## Bi3CrO13Pb4 (R3m)
PBE+U results
volume: 15.7 Å³/atom

## InGa4AlP6 (R3), -2% biaxial strain in the (0001) plane
DFT (PBEsol) results
volume: 20.3 Å³/atom

## Ge2O8SiSn (P-1)
SevenNet-0 (machine-learned potential) results
volume: 10.0 Å³/atom

## Al3C3Ti (P63/mmc), +1% biaxial strain parallel to (0001)
DFT (PBE) results
volume: 11.2 Å³/atom

## willemite-II silicon nitride, at a pressure of 4 GPa
SevenNet-l3i5 (machine-learned potential) results
volume: 9.6 Å³/atom
lab value: Si3N4 (P63/m) at ambient pressure: volume = 10.39 Å³/atom (200 K, diffraction)

## CdGeI4 (Pm)
PBE+D3(BJ) results
volume: 35.4 Å³/atom

## CWZr (P3m1)
PET-OMAD-S (machine-learned potential) results
volume: 14.1 Å³/atom

## As3Hg4Na (P4/mmm)
DFT (PBEsol) results
remark: doubtful: it relaxed to a cell whose proportions differ from the given one's by over 8%
volume: 21.3 Å³/atom

## Si4TiW (Amm2), +1.6% biaxial strain parallel to (001)
DFT (PBE) results
volume: 14.5 Å³/atom

## N3NbTiZr (I4mm), +1% biaxial strain parallel to (001)
DFT (PBE) results
volume: 11.1 Å³/atom

## CPbSiSn (Pmn21)
MACE-MPA-0 (machine-learned potential) results
volume: 21.3 Å³/atom

## HgPbSe2 (P-4m2)
CHGNet 0.3.0 (machine-learned potential) results
remark: doubtful: it relaxed to a cell whose proportions differ from the given one's by over 8%
volume: 34.2 Å³/atom

## Ge3Ru4Si (R3), +2% biaxial strain parallel to (11-20)
PET-MAD-S 1.6 (machine-learned potential) results
volume: 14.4 Å³/atom

## AlP2Sc (P3m1), at a pressure of 2 GPa
PET-OMat-S (machine-learned potential) results
volume: 22.9 Å³/atom

## Cd2Te3Zn (Imm2)
r2SCAN meta-GGA results
volume: 32.9 Å³/atom

## Cu2InGaO5 (P63/mmc)
DFT (PBE) results
volume: 12.1 Å³/atom

## FeO6Sr2Ti (Fm-3m)
MACE-MPA-0 (machine-learned potential) results
volume: 12.4 Å³/atom

## B1 indium nitride
DFT (PBE) results
volume: 13.3 Å³/atom
lab value: InN (P63mc): volume = 15.39 Å³/atom (diffraction)

## AlAuCuPt (Pmmm), at a pressure of 9 GPa
CHGNet 0.3.0 (machine-learned potential) results
remark: doubtful: it relaxed to a cell whose proportions differ from the given one's by over 8%
volume: 14.1 Å³/atom

## CoCuAl (Pm)
SevenNet-l3i5 (machine-learned potential) results
volume: 12.1 Å³/atom

## Na2LiAlH6 (Fm-3m), +2% uniaxial strain along [110]
DFT (PBEsol) results
volume: 9.8 Å³/atom

## Ge2TiZr (R-3m), uniaxially strained by +1.6% along [0001]
rev-vdW-DF2 results
volume: 19.1 Å³/atom

## beta-AuTi3, -2% biaxial strain parallel to (001)
EAM (force field) results
volume: 17.9 Å³/atom
lab value: unstrained AuTi3 (Pm-3n): volume = 16.54 Å³/atom (diffraction)

## P4Sr3 (Fdd2)
SevenNet-0 (machine-learned potential) results
volume: 26.4 Å³/atom
lab value: volume = 25.90 Å³/atom (diffraction)

## MoSe4Ta (P-6m2)
DFT-LDA results
volume: 20.4 Å³/atom

## TaZn2 (Fd-3m), uniaxially strained by +1% along [111]
DFT (PBEsol) results
volume: 14.4 Å³/atom

## BaMnSb2 (I4/mmm), +2.4% biaxial strain parallel to (100)
CHGNet 0.3.0 (machine-learned potential) results
volume: 31.4 Å³/atom
lab value: unstrained BaMnSb2 (I4/mmm): volume = 31.22 Å³/atom (diffraction)

## F5Mn6O7 (Cm)
PBE+U results
volume: 11.6 Å³/atom

## GaInP2 (P3m1)
DFT (PBEsol) results
volume: 22.6 Å³/atom

## BiSbSeTe2 (Cm), +1% biaxial strain in the (001) plane
PBE+D3(BJ) results
volume: 31.1 Å³/atom

## TaVO5 (Pnma), -3.6% biaxial strain in the (001) plane
r2SCAN meta-GGA results
volume: 16.0 Å³/atom
lab value: unstrained TaVO5 (Pnma): volume = 16.19 Å³/atom (diffraction)

## GaAl2InO6 (Cm), +1% biaxial strain in the (001) plane
DFT (PBE) results
volume: 11.1 Å³/atom